Computed values

| Formula | Symmetry | System | Method | Remark | V/N [Å³ per atom] | lab value |
|---|---|---|---|---|---|---|
| KZnCoH6 | P312 | at 5 GPa | PET-OMat-S (machine-learned potential) | - | 9.8 | - |
| PbSn₂S₃ | P3̄m1 | - | vdW-DF2 | - | 29.0 | - |
| SrCu₂O₂ | I4₁/amd | +2.25% uniaxial strain along [110] | r²SCAN | - | 14.8 | - |
| Ti₄GaAlN₂ | P6̄m2 | - | PET-OMat-S (machine-learned potential) | - | 13.2 | - |
| HfO₂ | Pa3̄ | - | r²SCAN | doubtful: two programs disagree under PBEsol | 11.3 | HfO2 (P21/c): volume 11.53 Å³/atom (diffraction) |
| AlGa3Ge4O14 | P1 | - | SevenNet-0 (machine-learned potential) | - | 12.4 | - |
| AlB₂ | P6/mmm | - | WC | - | 8.6 | - |
| Ga₈P₄As₃Sb | P3m1 | +2% uniaxial strain along [11-20] | GFN1-xTB (tight binding) | - | 24.0 | - |
| HfW3Se5Te3 | P3m1 | - | rVV10 | - | 24.2 | - |
| BaPb5ZrO8 | Immm | - | HSE | - | 18.5 | - |
| CaCuCl₄ | I4/mcm | - | optPBE-vdW | - | 23.4 | - |
| Ba₃ScAlO₆ | Cmmm | - | r²SCAN | - | 15.7 | - |
| Cu5Li4 | I4/mmm | - | GGA-PBEsol | - | 12.2 | - |
| CaPb₂Te₃ | I4/mmm | - | r²SCAN | - | 34.3 | - |
| ZrSe2 | R-3m | - | rev-vdW-DF2 | - | 26.0 | - |
| foordite (SnNb₂O₆) | - | +3% biaxial strain in the (001) plane | GGA-PBEsol | - | 13.3 | unstrained SnNb2O6 (C2/c): volume 12.87 Å³/atom (diffraction) |
| PuAl3 | Pm-3m | - | r²SCAN | not the ground state | 19.4 | - |
| Fe₃Pt₂Pd₃ | P4̄m2 | - | SevenNet-l3i5 (machine-learned potential) | - | 14.1 | - |
| ScPt₆Zn | P4/mmm | - | GGA-PBEsol | - | 15.0 | - |
| Hf4Pt2In5 | P2/m | -2.25% biaxial strain in the (001) plane | r²SCAN | - | 20.5 | - |
| Li2PbGeS3Se | Cmm2 | Cm order with 44% unlike pairs | r²SCAN | - | 21.8 | - |
| Co₂NiIr₂Al₅ | P1̄ | C2/m order | GGA-PBEsol | - | 12.3 | - |
| Ti₃Cu | Pm3̄m | +1% biaxial strain in the (110) plane | SevenNet-0 (machine-learned potential) | - | 15.8 | unstrained Ti3Cu (P4/mmm): volume 15.53 Å³/atom (diffraction) |
| C14 TiCr2 | P63/mmc | - | HSE | - | 13.0 | volume 14.05 Å³/atom (diffraction) |